DFT results

compound	symmetry	case	method	result	measured
rhombohedral Ge3Si	No. 166	-	DFT (PBEsol)	lattice constant a 3.965 Å; lattice constant c 38.82 Å; density 4.636 g/cm³; mean distance to the nearest neighbour 2.420 Å; shortest distance from Ge to its first shell of neighbours 2.404 Å; longest distance from Ge to its first shell of neighbours 2.449 Å	-
CuInV2O6	P4/mmm	-	DFT (PBEsol)	lattice constant a 3.724 Å; lattice constant c 7.564 Å; density 5.955 g/cm³; mean distance to the nearest neighbour 2.012 Å	-
Fe4Co3Ni	Cmmm	-	DFT (PBE)	lattice constant a 5.665 Å; lattice constant b 11.27 Å; lattice constant c 2.880 Å; density 8.290 g/cm³; mean distance to the nearest neighbour 2.457 Å; shortest distance from Ni to its first shell of neighbours 2.476 Å	-
tetragonal V4SrCs2O12	No. 123	at 1.5 gigapascals	DFT (PBEsol)	lattice constant a 7.839 Å; lattice constant c 5.520 Å; density 3.667 g/cm³; mean distance to the nearest neighbour 1.883 Å; shortest distance from V to its first shell of neighbours 1.645 Å; longest distance from V to its first shell of neighbours 1.785 Å	V4SrCs2O12 (P4/mmm) at ambient pressure: a = 7.916, c = 5.58 Å (diffraction)
rhombohedral Sn3Si7	No. 160	+2% [11-20] uniaxial strain	DFT (PBEsol)	lattice constant a 4.074 Å; lattice constant c 49.88 Å; density 3.789 g/cm³; mean distance to the nearest neighbour 2.415 Å; shortest distance from Sn to its first shell of neighbours 2.540 Å; longest distance from Sn to its first shell of neighbours 2.810 Å	-
VPt2Si3	Pmc21	-1.2% biaxial strain in the (001) plane	r2SCAN meta-GGA	lattice constant a 3.433 Å; lattice constant b 8.985 Å; lattice constant c 5.470 Å; density 10.34 g/cm³; mean distance to the nearest neighbour 2.423 Å; shortest distance from Si to its first shell of neighbours 2.384 Å	-
monoclinic KH2PO3S	No. 8	-	DFT (PBEsol)	lattice constant a 6.490 Å; lattice constant b 6.254 Å; lattice constant c 5.907 Å; density 2.233 g/cm³; mean distance to the nearest neighbour 1.503 Å; β of the conventional cell 109.3 °	a = 6.549, b = 6.317, c = 5.894 Å (293 K, X-ray diffraction, on the paper's own axes)
tetragonal Nb2ScKO6	No. 123	-	DFT (PBE)	lattice constant a 4.019 Å; lattice constant c 7.936 Å; density 4.739 g/cm³; mean distance to the nearest neighbour 2.147 Å; shortest distance from Sc to its first shell of neighbours 2.685 Å; longest distance from Sc to its first shell of neighbours 2.842 Å	-
SrPbRu2O6	I-42m	-1% biaxial strain in the (110) plane	DFT (PBEsol)	lattice constant a 5.496 Å; lattice constant c 7.854 Å; density 8.301 g/cm³; mean distance to the nearest neighbour 2.076 Å; shortest distance from O to its first shell of neighbours 1.963 Å; longest distance from O to its first shell of neighbours 1.999 Å	-
trigonal GaInCu2O4	No. 164	-	DFT (PBEsol)	lattice constant a 3.129 Å; lattice constant c 11.52 Å; density 6.385 g/cm³; mean distance to the nearest neighbour 1.896 Å	-
rhombohedral Sc2InYO6	No. 155	at 4 gigapascals	DFT (PBEsol)	lattice constant a 5.526 Å; lattice constant c 13.52 Å; density 5.427 g/cm³; mean distance to the nearest neighbour 2.055 Å; shortest distance from Y to its first shell of neighbours 2.132 Å; longest distance from Y to its first shell of neighbours 2.132 Å	-
tetragonal Al2YLaO6	No. 123	-0.8% [001] uniaxial strain	DFT (PBEsol)	lattice constant a 5.282 Å; lattice constant c 3.688 Å; density 6.095 g/cm³; mean distance to the nearest neighbour 2.009 Å; shortest distance from Al to its first shell of neighbours 1.844 Å; longest distance from Al to its first shell of neighbours 1.868 Å	-
orthorhombic Ga2SbAs	No. 25	-	DFT (PBE)	lattice constant a 4.236 Å; lattice constant b 12.75 Å; lattice constant c 5.954 Å; density 5.206 g/cm³; mean distance to the nearest neighbour 2.551 Å; shortest distance from Ga to its first shell of neighbours 2.501 Å	-
trigonal Ga3AlN2P2	No. 156	-	DFT (PBEsol)	lattice constant a 3.501 Å; lattice constant c 11.66 Å; density 4.375 g/cm³; mean distance to the nearest neighbour 2.049 Å; shortest distance from Ga to its first shell of neighbours 1.949 Å; longest distance from Ga to its first shell of neighbours 2.352 Å	-
NaLiSn4As4	P2/m	-1.6% biaxial strain in the (001) plane	r2SCAN meta-GGA	lattice constant a 6.858 Å; lattice constant b 3.934 Å; lattice constant c 9.298 Å; density 5.468 g/cm³; mean distance to the nearest neighbour 2.722 Å; shortest distance from As to its first shell of neighbours 2.660 Å	-
Sr2ScTaO6	Amm2	-	DFT (PBEsol)	lattice constant a 8.138 Å; lattice constant b 5.698 Å; lattice constant c 5.700 Å; density 6.246 g/cm³; mean distance to the nearest neighbour 2.120 Å; shortest distance from Ta to its first shell of neighbours 1.943 Å	-
La2Co3Cu3	Pmmm	-	DFT-LDA	lattice constant a 3.615 Å; lattice constant b 3.866 Å; lattice constant c 8.307 Å; density 9.231 g/cm³; mean distance to the nearest neighbour 2.647 Å; shortest distance from Co to its first shell of neighbours 2.640 Å	-
orthorhombic FeY3B7	No. 63	-	DFT (PBE)	lattice constant a 3.413 Å; lattice constant b 15.70 Å; lattice constant c 9.297 Å	a = 3.423, b = 15.859, c = 9.396 Å (diffraction, on the paper's own axes)
orthorhombic SnPb2Se3	No. 47	at 4.5 gigapascals	DFT (PBEsol)	lattice constant a 3.589 Å; lattice constant b 7.190 Å; lattice constant c 10.79 Å; density 9.182 g/cm³; mean distance to the nearest neighbour 3.090 Å; shortest distance from Pb to its first shell of neighbours 3.106 Å	-
Pd5CoSi2Ge	Pm	-	DFT (PBEsol)	lattice constant a 6.290 Å; lattice constant b 3.519 Å; lattice constant c 6.364 Å; density 9.724 g/cm³; mean distance to the nearest neighbour 2.390 Å; β of the conventional cell 119.3 °	-
trigonal Zr2HfS6	No. 164	-	DFT (PBEsol)	lattice constant a 4.686 Å; lattice constant c 8.693 Å; density 5.558 g/cm³; mean distance to the nearest neighbour 2.532 Å; shortest distance from Zr to its first shell of neighbours 2.537 Å; longest distance from Zr to its first shell of neighbours 2.732 Å	-
monoclinic W4S5Te3	No. 6	-	PBE+D3(BJ)	lattice constant a 5.654 Å; lattice constant b 3.274 Å; lattice constant c 12.90 Å; density 8.888 g/cm³; mean distance to the nearest neighbour 2.489 Å; β of the conventional cell 90.11 °	-
tetragonal Pt2Co3Fe5	No. 123	(001) in-plane biaxial strain of -1%	DFT (PBEsol)	lattice constant a 2.703 Å; lattice constant c 16.27 Å; density 11.83 g/cm³; mean distance to the nearest neighbour 2.483 Å; shortest distance from Fe to its first shell of neighbours 2.382 Å; longest distance from Fe to its first shell of neighbours 2.968 Å	-
rhombohedral Ti3HfLa4O14	No. 166	(0001) in-plane biaxial strain of -1.2%	DFT (PBE)	lattice constant a 7.381 Å; lattice constant c 18.49 Å; density 6.293 g/cm³; mean distance to the nearest neighbour 2.078 Å; shortest distance from O to its first shell of neighbours 1.985 Å; longest distance from O to its first shell of neighbours 2.281 Å	-
Sn5Ge3O8	Cm	-	rVV10	lattice constant a 23.82 Å; lattice constant b 4.533 Å; lattice constant c 5.338 Å; density 5.484 g/cm³; mean distance to the nearest neighbour 2.085 Å; β of the conventional cell 99.30 °	-
orthorhombic NbTa2TiO8	No. 71	+3% [100] uniaxial strain	r2SCAN meta-GGA	lattice constant a 6.092 Å; lattice constant b 6.733 Å; lattice constant c 6.792 Å; density 7.519 g/cm³; mean distance to the nearest neighbour 2.017 Å; shortest distance from Nb to its first shell of neighbours 2.040 Å	-
monoclinic Ge6SSe3Te2	No. 12	-	r2SCAN meta-GGA	lattice constant a 17.65 Å; lattice constant b 4.033 Å; lattice constant c 8.104 Å; density 5.692 g/cm³; mean distance to the nearest neighbour 2.766 Å; β of the conventional cell 103.9 °	-
rhombohedral Sn3MoS8	No. 166	(0001) in-plane biaxial strain of +1%	DFT (PBE)	lattice constant a 7.575 Å; lattice constant c 17.70 Å; density 4.014 g/cm³; mean distance to the nearest neighbour 2.514 Å; shortest distance from Sn to its first shell of neighbours 2.623 Å; longest distance from Sn to its first shell of neighbours 2.641 Å	-
orthorhombic Sn2Co2Rh3P	No. 55	-	DFT (PBE)	lattice constant a 5.580 Å; lattice constant b 10.61 Å; lattice constant c 3.989 Å	-
orthorhombic Ag2Sr	No. 74	(001) in-plane biaxial strain of +1%	DFT (PBE)	lattice constant a 4.897 Å; lattice constant b 7.848 Å; lattice constant c 8.313 Å; density 6.307 g/cm³; mean distance to the nearest neighbour 3.013 Å; shortest distance from Sr to its first shell of neighbours 3.364 Å	Ag2Sr (Imma): a = 4.817, b = 7.71, c = 8.263 Å (diffraction, on the paper's own axes)
cubic Al2Ta	No. 225	-	r2SCAN meta-GGA	lattice constant a 6.234 Å; density 6.440 g/cm³; mean distance to the nearest neighbour 2.699 Å	-
trigonal CrSSe	No. 156	(0001) in-plane biaxial strain of +1%	rev-vdW-DF2	lattice constant a 3.425 Å; lattice constant c 21.79 Å; density 4.892 g/cm³; mean distance to the nearest neighbour 2.401 Å; shortest distance from Cr to its first shell of neighbours 2.327 Å; longest distance from Cr to its first shell of neighbours 2.508 Å	-